Crystal, Symmetry, Theory, Highest magnetic moment on any atom [μB], Magnetization [T], Energy gain of the FM state over the most stable alternative spin configuration [meV per magnetic atom], expt.
perovskite TiGdO₃, -, r2SCAN, 6.80, 1.19, -35, "saturation moment per atom 1.2 μB (single crystal, magnetometry)"
RhNiLa₂O₆, "P2₁/c, no. 14", r2SCAN, 1.54, 0.00, -1, -